| Formula | Symmetry | System | Functional | Remark | Result | experimental value |
|---|---|---|---|---|---|---|
| Ba₂LaRhO₆ (barium lanthanum rhodium oxide) | Fm3̄m | (110) slab, 12.0 Å thick film | BLYP | - | density of states within about 0.2 eV of the Fermi level 0.392 states/eV per atom; spin polarisation near the Fermi level -83.40 %; largest spin moment on one atom 1.113 μB | - |
| Sc₃RhNi₂Ge₃ (scandium rhodium nickel germanide) | Amm2 | - | r2SCAN meta-GGA | - | reflectance at 589 nm 46.37 %; refractive index at 589 nm 3.350; extinction coefficient at 589 nm 2.462; refractive index at 193 nm 1.662; extinction coefficient at 193 nm 1.977 | - |
| Hf₃RuCu₂ intermetallic | P4/mmm | - | GGA-PBEsol | - | lowest optical phonon at the zone centre (negative if imaginary) 66.23 cm⁻¹ | - |
| Hf₃NbCN₂ | Imm2 | - | r2SCAN meta-GGA | - | computed band gap 0.00 eV | - |
| Ta₄Nb₃VC₈ (tantalum niobium vanadium carbide) | P2/m | neutral carbon self-interstitial (Cᵢ), 32-atom supercell, referenced to the pure elements | GGA-PBEsol | - | formation energy 3.81 eV | - |
| Pt₃CuAl₂ intermetallic | P4/mmm | (110) slab, 6.0 Å thick film | HSE12s+SOC | - | work function 4.90 eV | - |
| β-MoNi₄ | - | - | HISS+SOC | - | computed band gap 0.00 eV | band gap 0 eV (metallic, no gap) |
| ScSbSe₂Te | P1 | - | ωB97X | - | computed widest gap near the Fermi level 5.522 eV; computed gap between filled and empty levels 5.522 eV | - |
| CaAl2Si2-type BaMg2As2 | P-3m1 | - | HSE12s+SOC | - | computed smallest direct gap 2.102 eV | - |
| Na₂SnI₂Cl₂ | Cmmm | - | GGA-PBEsol | - | hole mass (harmonic mean over directions) 0.566 m_e; highest zone-centre vibration of the computed cell 171.3 cm⁻¹; energy of mixing from Na2SnI4 and Na2SnCl4 in the Cmmm structure 6.361 meV/atom | - |
| NbPd₂ intermetallic | Immm | niobium-site bismuth (BiNb), 1/9 substitution | r2SCAN meta-GGA | - | density of states within about 0.4 eV of the Fermi level 0.648 states/eV per atom | - |
| Zr₄Ru intermetallic | I4/m | (100) slab, 11.7 Å thick film | r2SCAN+SOC | doubtful: it includes the strain energy of another functional's geometry | surface energy 2.01 J/m2 | - |
| AuCuSeS₃(001) | P2₁/m | 15.3 Å thick film | PET-MAD-S 1.6 (machine-learned potential) | - | surface energy 0.21 J/m2 | - |
| Mg₂SiTe₄ | I4̄2m | neutral silicon-site vacancy (VSi), 56-atom supercell, referenced to the pure elements | GGA-PBEsol | - | formation energy 2.59 eV | - |
| Sc₄Rh₇Ge₆ (scandium rhodium germanide) | Im3̄m | germanium-site bismuth (BiGe), with 8.33% bismuth | r2SCAN meta-GGA | - | lattice constant a 8.177 Å; mean distance from the doped site to its 5 nearest neighbours 2.693 Å; change in volume per atom 2.014 % | - |
| LaCuO3 | Pbcm | (010) surface, 19.0 Å film | r2SCAN+D3(BJ) | - | surface energy 1.23 J/m2 | - |
| BaCrP₂O₇ | P1̄ | - | LDA+U | - | largest spin moment on one atom 3.781 μB | - |
| lacroixite (NaAlPO₄F) | - | phosphorus-site germanium (GeP), 1/4 substitution | DFT-LDA | doubtful: it includes the strain energy of another functional's geometry | substitution energy 5.48 eV | - |
| CoRh₃Cu₄Al₈ intermetallic | Imm2 | - | r2SCAN meta-GGA | - | density of states within about 0.4 eV of the Fermi level 0.121 states/eV per atom; energy of mixing from RhCuAl2 and CoCuAl2 in the Cmme structure 4.652 meV/atom | - |
| ordered BeHg₀.₅Zn₀.₅S₂ | Cm | neutral sulfur-site vacancy (VS) (next to 1 Be, 2 Hg and 1 Zn), periodic cell with 32 atoms | r2SCANh | - | computed widest gap near the Fermi level 3.105 eV; computed gap between filled and empty levels 3.105 eV | - |
| Hf5Ru4In | P4/mmm | (110) surface, 9.0 Å film | HISS | - | density of states within about 0.2 eV of the Fermi level 0.445 states/eV per atom | - |
| marcasite-type nickel diselenide(001) | - | 3.6 Å thick film | PBEsol+DMFT | - | largest lasting moment of a d shell in the paramagnet 0.090 μB; largest instantaneous moment of a d shell 1.036 μB; mass enhancement of the quasiparticles 1.256 | - |
| YAgAl₄Ge₂ (yttrium silver aluminum germanide) | R3̄m | (101̄0) slab, 6.1 Å thick film | DFT-LDA | - | computed band gap 0.00 eV | - |
| CoNi4 | C2/m | - | BLYP | - | density of states within about 0.4 eV of the Fermi level 1.323 states/eV per atom; spin polarisation near the Fermi level -68.05 %; largest spin moment on one atom 1.640 μB | - |
| Heusler HfNi₂Sn | - | - | SevenNet-0 (machine-learned potential) | - | formation energy -0.48 eV/atom | - |
| Zr₃TaTe₈ (zirconium tantalum telluride) | R3̄m | neutral tellurium-site vacancy (VTe) (next to 3 Zr), 24-atom supercell, referenced to the pure elements | r2SCAN meta-GGA | doubtful: it includes the strain energy of another functional's geometry | formation energy 3.10 eV | - |
| Sr₂CaAu₄Ga₃ intermetallic | P4̄m2 | neutral strontium-site vacancy (VSr), periodic cell with 30 atoms | r2SCAN meta-GGA | - | mean outward shift of the defect site's first shell of neighbours 0.026 Å; largest shift of a host atom 0.756 Å | - |
| Ba₂YO₃F(100) | P4/nmm | 8.7 Å thick film | GGA-PBEsol | - | electron affinity 1.02 eV | - |
| Y₂RuFeSi₂ (yttrium ruthenium iron silicide) | P4̄m2 | silicon-site gallium (GaSi), 1/8 substitution | r2SCAN meta-GGA | - | density of states within about 0.4 eV of the Fermi level 0.700 states/eV per atom | - |
| Hg₆SeTe₅ | Pm | neutral tellurium-site vacancy (VTe) (site 1 of 5), periodic cell with 24 atoms | GGA-PBEsol | - | mean outward shift of the defect site's first shell of neighbours -0.271 Å; largest shift of a host atom 2.993 Å | - |
| NiGeO₃ | R3̄ | - | GGA-PBEsol | - | shear modulus (Hill average) 95.95 GPa; Young's modulus (Hill average) 249.8 GPa; elastic constant C11 371.6 GPa; elastic constant C12 162.1 GPa; elastic constant C13 133.3 GPa; elastic constant C33 302.9 GPa | - |
| MgMn₂O₈ (magnesium manganese oxide) | P3̄m1 | ultrathin sheet, 1 monolayer | HSEsol | - | ionization energy 9.42 eV | - |